Computed values

In the lab, unstrained BN (F-43m) shows a highest zone-centre phonon of 1054 cm⁻¹. With r2SCAN+D3(BJ), we obtain for cubic BN (-1% strain applied along the [001] axis) (remark: without LO-TO splitting) a highest phonon wavenumber at q = 0 (without LO–TO splitting) of 1066 cm^-1.